DFT results

Formula	Space group	Case	Method	Remark	Result	experimental value
CoNi3Si4	R3	+1% biaxial strain in the (0001) plane	DFT (PBE)	-	density of states within about 0.2 eV of the Fermi level 0.311 states/eV per atom; energy relative to the unstrained cell 2.100 meV/atom; mean in-plane stress, positive in tension 2.937 GPa	-
In2CTe	R-3m, rhombohedral	pressure: 0.5 GPa	RPBE	-	density of states within about 0.2 eV of the Fermi level 0.327 states/eV per atom; mean Fermi velocity 8.086 10⁵ m/s	-
W4Cu3	Fmm2, orthorhombic	-	vdW-DF-cx	-	density of states within about 0.2 eV of the Fermi level 0.663 states/eV per atom	-
Sn2CGe	P63mc	+1% biaxial strain in the (0001) plane	r2SCAN meta-GGA	-	density of states within about 0.2 eV of the Fermi level 0.157 states/eV per atom	-
PtSi	F-43m, cubic	-	revPBE	-	density of states within about 0.2 eV of the Fermi level 0.406 states/eV per atom; mean Fermi velocity 9.536 10⁵ m/s	-
ThGeSe	I4/mmm, tetragonal	uniaxial strain ∥ [100]: -1.2%	DFT (PBEsol)	-	density of states within about 0.2 eV of the Fermi level 0.192 states/eV per atom; energy relative to the unstrained cell 1.312 meV/atom; uniaxial stress, positive in tension -1.525 GPa	-
AuAl	P4/mmm	on the lattice of AuIn	rSCAN	-	density of states within about 0.2 eV of the Fermi level 0.312 states/eV per atom; mean Fermi velocity 11.80 10⁵ m/s	-
GaAl	R-3m, rhombohedral	(10-10) in-plane biaxial strain of +3%, no out-of-plane cell relaxation	DFT (PBE)	-	density of states within about 0.2 eV of the Fermi level 0.435 states/eV per atom; mean in-plane stress, positive in tension 3.135 GPa	-
Fe2PtNi5	Cmmm, orthorhombic	-	DFT (PBEsol)	-	density of states within about 0.2 eV of the Fermi level 0.792 states/eV per atom; spin polarisation near the Fermi level -59.25 %; largest spin moment on one atom 2.898 μB	-
NiBi	P63/mmc	on the lattice of NiSb	DFT (PBEsol)	-	density of states within about 0.2 eV of the Fermi level 0.522 states/eV per atom; mean Fermi velocity 6.961 10⁵ m/s; largest spin moment on one atom 0.000 μB; Drude plasma energy (mean over directions) 6.899 eV; Drude plasma energy (in the basal plane) 7.161 eV; Drude plasma energy (along c) 6.343 eV	-
Fe3Co4	R-3m, rhombohedral	uniaxial strain ∥ [11-20]: +1.6%	optB88-vdW	-	density of states within about 0.2 eV of the Fermi level 1.583 states/eV per atom	-
WGe2	I4/mmm	-1.5% uniaxial strain along [001]	DFT (PBEsol)	-	density of states within about 0.2 eV of the Fermi level 0.250 states/eV per atom; mean Fermi velocity 4.500 10⁵ m/s; energy relative to the unstrained cell 3.761 meV/atom; uniaxial stress, positive in tension -5.599 GPa	-
Pd4GeSi	C2/m	-3.6% biaxial strain in the (001) plane, other dimensions held	DFT (PBE)	-	density of states within about 0.2 eV of the Fermi level 0.307 states/eV per atom	-
Pt3Ni3Si2	Pmmm, orthorhombic	-	r2SCAN meta-GGA	-	density of states within about 0.2 eV of the Fermi level 0.433 states/eV per atom	-
Ru2Pt	C2/c, monoclinic	-	DFT-LDA	-	density of states within about 0.2 eV of the Fermi level 1.059 states/eV per atom	-
Cu2CoAl	P3m1, trigonal	-	DFT (PBEsol)	-	density of states within about 0.2 eV of the Fermi level 0.724 states/eV per atom; mean Fermi velocity 3.250 10⁵ m/s; spin polarisation near the Fermi level -39.11 %; Drude plasma energy (mean over directions) 5.211 eV; Drude plasma energy (in the basal plane) 5.071 eV; Drude plasma energy (along c) 5.480 eV	-
PtNi	R-3m, rhombohedral	-	BLYP	-	density of states within about 0.2 eV of the Fermi level 1.410 states/eV per atom; mean Fermi velocity 3.415 10⁵ m/s; spin polarisation near the Fermi level -65.90 %; largest spin moment on one atom 0.762 μB	Ni0.5Pt0.5 (alloy, Fm-3m): ordered moment = 0.28 μB (for Ni, magnetic diffuse neutron scattering)
NaSb2	Fd-3m, cubic	using the NaBi2 cell parameters	DFT (PBEsol)	doubtful	density of states within about 0.2 eV of the Fermi level 0.379 states/eV per atom	-
Fe3PdN	Pm-3m	-2.4% biaxial strain in the (001) plane	DFT (PBE)	-	density of states within about 0.2 eV of the Fermi level 0.874 states/eV per atom; spin polarisation near the Fermi level -60.70 %; largest spin moment on one atom 2.688 μB; mean in-plane stress, positive in tension -9.182 GPa	-
Ti3Ta2Ru4Cu	P4mm, tetragonal	-	DFT (PBE)	-	density of states within about 0.2 eV of the Fermi level 0.455 states/eV per atom	-
Si5C4Ge	R3m, rhombohedral	pressure: 7.5 GPa	DFT (PBEsol)	-	density of states within about 0.2 eV of the Fermi level 0.122 states/eV per atom	-
Fe3AlB	Pm-3m, cubic	using the Ti3AlB cell parameters	MS2	-	density of states within about 0.2 eV of the Fermi level 1.138 states/eV per atom; spin polarisation near the Fermi level -70.11 %; largest spin moment on one atom 2.556 μB	-
Sn3Bi2	Pn-3m, cubic	using the Cd3Bi2 cell parameters	DFT (PBE)	doubtful: the k-mesh, or the interpolation on it, may be too coarse	density of states within about 0.2 eV of the Fermi level 0.346 states/eV per atom	-
CdI2-type PtSe2	-	(0001) plane strained biaxially by -1.5%	DFT-LDA	-	density of states within about 0.2 eV of the Fermi level 0.251 states/eV per atom; mean Fermi velocity 4.798 10⁵ m/s; energy relative to the unstrained cell 6.094 meV/atom; mean in-plane stress, positive in tension -3.253 GPa	-
ZrCl3	P6_3/mcm, hexagonal	(11-20) plane strained biaxially by -1%	DFT (PBEsol)	doubtful	density of states within about 0.2 eV of the Fermi level 0.393 states/eV per atom	-
TaNBr	Cmmm, orthorhombic	-	DFT (PBE)	-	density of states within about 0.2 eV of the Fermi level 0.454 states/eV per atom	-
InLiO	P4/mmm, tetragonal	(110) plane strained biaxially by +1.5%	WC	-	density of states within about 0.2 eV of the Fermi level 0.157 states/eV per atom	-
GaAs	P63/mmc	-	rSCAN	-	density of states within about 0.2 eV of the Fermi level 0.397 states/eV per atom; energy relative to the zinc blende structure 456.3 meV/atom	-
TiNbRu4IrAl3	Amm2, orthorhombic	-	DFT (PBE)	-	density of states within about 0.2 eV of the Fermi level 0.387 states/eV per atom	-
Pd5NiGe3	Amm2	-	DFT (PBEsol)	-	density of states within about 0.2 eV of the Fermi level 0.231 states/eV per atom	-
IrRhPt6	P-6m2, hexagonal	(0001) plane strained biaxially by -3.6%	DFT (PBE)	-	density of states within about 0.2 eV of the Fermi level 1.535 states/eV per atom	-
Au2Te2S	-	2D form	DFT (PBE)	-	density of states within about 0.2 eV of the Fermi level 0.591 states/eV per atom	-